First-principles data

MgZn3O4 in Amm2
functional: HSE06@PBE
theoretical energy gap: 2.99 eV
measured: MgZn3O4 (alloy, P63mc): band gap = 3.83 eV (film, optical absorption)